Simulation summary

We ran HSE06 on an ultrathin sheet of Cl1 S6 Se17 Zr12 (remark: doubtful: the k-mesh, or the interpolation on it, may be too coarse) and found that its theoretical maximum bandgap in the neighbourhood of the Fermi energy is 1.038 eV.
We ran HSE06 on CdZn5S2Se4 (P1) and found that its theoretical maximum bandgap in the neighbourhood of the Fermi energy is 2.477 eV and its theoretical E_LUMO − E_HOMO is 2.477 eV.
We ran HSE06 on RbKMg2Bi2 (P4mm) and found that its theoretical maximum bandgap in the neighbourhood of the Fermi energy is 0.920 eV and its theoretical E_LUMO − E_HOMO is 0.920 eV.
We ran LDA on a tin-on-silicon substitution (SnSi) (site 1 of 3) in breyite (CaSiO3) (1 of 6 replaced) and found that its theoretical maximum bandgap in the neighbourhood of the Fermi energy is 3.461 eV and its theoretical E_LUMO − E_HOMO is 3.461 eV.
When Ag2 Hg1 S1 Sn1 Te3 (Cm) is calculated with HSE06, the theoretical maximum bandgap in the neighbourhood of the Fermi energy is 0.403 eV and the theoretical E_LUMO − E_HOMO is 0.403 eV.
We ran HSE06 on a germanium-on-silicon substitution (GeSi) (site 1 of 3) in Co2 Mo1 Si3 (R3m) (1 of 12 replaced) and found that its theoretical maximum bandgap in the neighbourhood of the Fermi energy is 0.656 eV and its theoretical E_LUMO − E_HOMO is 0.656 eV.
When F3 Fr1 Mn1 (Pm-3m) is calculated with TASK, the theoretical maximum bandgap in the neighbourhood of the Fermi energy is 6.060 eV and the theoretical E_LUMO − E_HOMO is 6.060 eV.
We ran mBJ on As1 Ca2 I1 (P3m1) and found that its theoretical maximum bandgap in the neighbourhood of the Fermi energy is 2.542 eV and its theoretical E_LUMO − E_HOMO is 2.542 eV.
We ran evGW0@r²SCAN on a fluorine-on-nitrogen substitution (FN) in pyrite-type SiN2 (1 of 16 replaced) and found that its theoretical maximum bandgap in the neighbourhood of the Fermi energy is 6.138 eV and its theoretical E_LUMO − E_HOMO is 6.138 eV.
We ran HSE06 on a phosphorus-on-oxygen substitution (PO) (site 1 of 3) in triclinic double perovskite Sr2MgMoO6 (1 of 18 replaced) (remark: doubtful) and found that its theoretical maximum bandgap in the neighbourhood of the Fermi energy is 1.267 eV. When undoped Sr2MgMoO6 (P-1) is measured, the optical gap is 2.7 eV (at room temperature, from the onset of optical absorption).
We ran PBEsol on a silver-on-tungsten substitution (AgW) in tetragonal BaWO4 (1 of 4 replaced) and found that its theoretical maximum bandgap in the neighbourhood of the Fermi energy is 1.884 eV and its theoretical E_LUMO − E_HOMO is 0.000 eV.
When a fluorine-on-oxygen substitution (FO) (next to 2 Nb) in tetragonal KNbO3 (1 of 24 replaced) is calculated with PBEsol, the theoretical maximum bandgap in the neighbourhood of the Fermi energy is 1.623 eV and the theoretical E_LUMO − E_HOMO is 0.000 eV.
When an iron-on-niobium substitution (FeNb) in wolframite-type ScNbO4 (P2/c) (1 of 4 replaced) is calculated with r2SCAN, the theoretical maximum bandgap in the neighbourhood of the Fermi energy is 1.643 eV and the theoretical E_LUMO − E_HOMO is 1.643 eV. In experiments on undoped ScNbO4 (monoclinic wolframite-type, P2/c), the band gap is 4.8 eV (powder, UV-vis diffuse reflectance).
We ran r2SCAN on Ba substituting for K in K2ZnO2 (Ibam) (1 in 12) and found that its theoretical maximum bandgap in the neighbourhood of the Fermi energy is 2.453 eV and its theoretical E_LUMO − E_HOMO is 0.000 eV.
We ran GW (G0W0@r²SCAN) on Cu2ZnSiS4 (Pmn21) and found that its theoretical maximum bandgap in the neighbourhood of the Fermi energy is 2.219 eV and its theoretical E_LUMO − E_HOMO is 2.219 eV. When Cu2ZnSiS4 (Pmn21) is measured, the band gap is 3.04 eV (orthorhombic, wurtzite-derived).
We ran DD-RSH-CAM on a rhenium-on-niobium substitution (ReNb) in Ba1 Nb2 O6 (Pbam) (1 of 8 replaced) (remark: doubtful) and found that its theoretical maximum bandgap in the neighbourhood of the Fermi energy is 2.663 eV. As measured, undoped Ba1 Nb2 O6 (C2221) has a band gap of 3.84 eV (powder, diffuse reflectance).
When a neutral vacant indium site (VIn) (site 4 of 7) in Ga1 In7 S2 Se6 (Pm) (32-atom simulation cell) is calculated with r2SCAN, the theoretical maximum bandgap in the neighbourhood of the Fermi energy is 1.074 eV and the theoretical E_LUMO − E_HOMO is 0.000 eV.
We ran r2SCAN on Hf substituting for Pb in rock-salt PbTe (Fm-3m) (1 in 16) (remark: doubtful: the moment doesn't fit the electron count, so bands are partly filled on this k-mesh) and found that its theoretical maximum bandgap in the neighbourhood of the Fermi energy is 1.306 eV and its theoretical E_LUMO − E_HOMO is 0.000 eV. When undoped PbTe (cubic, Fm-3m) is measured, the band gap is 0.31 eV (298 K).
We ran HSE06 on a silicon-on-arsenic substitution (SiAs) (site 4 of 4) in Al1 As4 Ga7 P4 (P3m1) (1 of 12 replaced) and found that its theoretical maximum bandgap in the neighbourhood of the Fermi energy is 1.312 eV and its theoretical E_LUMO − E_HOMO is 0.000 eV.
When an aluminum-on-gallium substitution (AlGa) (site 3 of 7) in ordered In0.125Ga0.875P (R3m) (1 of 21 replaced) is calculated with HSE06, the theoretical maximum bandgap in the neighbourhood of the Fermi energy is 1.993 eV and the theoretical E_LUMO − E_HOMO is 1.993 eV.
We ran HSE06 on a phosphorus-on-oxygen substitution (PO) (site 4 of 4) in I3 Na1 O8 (P-4) (with 6.25% phosphorus) and found that its theoretical maximum bandgap in the neighbourhood of the Fermi energy is 1.539 eV, its theoretical E_LUMO − E_HOMO is 1.539 eV, its total spin magnetic moment of the cell is 1 μB and its maximum local spin moment is 0.535 μB.
We ran HSE06 on a cobalt-on-silver substitution (CoAg) in orthorhombic AgAlO2 (1 of 8 replaced) (remark: doubtful: the moment doesn't fit the electron count, so bands are partly filled on this k-mesh) and found that its theoretical maximum bandgap in the neighbourhood of the Fermi energy is 1.984 eV, its theoretical E_LUMO − E_HOMO is 0.000 eV, its total spin magnetic moment of the cell is 2.499 μB and its maximum local spin moment is 2.708 μB. In the lab, undoped AgAlO2 (Pna21) shows a band gap of 2.83 eV.
When Gd substituting for Ca in CaF2 (Fm-3m) (1 in 8) is calculated with HSE06, the theoretical maximum bandgap in the neighbourhood of the Fermi energy is 8.615 eV, the theoretical E_LUMO − E_HOMO is 0.073 eV, the total spin magnetic moment of the cell is 7.998 μB and the maximum local spin moment is 7.258 μB. Experimentally, undoped CaF2 (Fm-3m) has a band gap of 12.5 eV.
When Hg substituting for In in InAlB4N6 (P3m1) (1 in 4) is calculated with HSE06, the theoretical maximum bandgap in the neighbourhood of the Fermi energy is 0.738 eV and the theoretical E_LUMO − E_HOMO is 0.000 eV.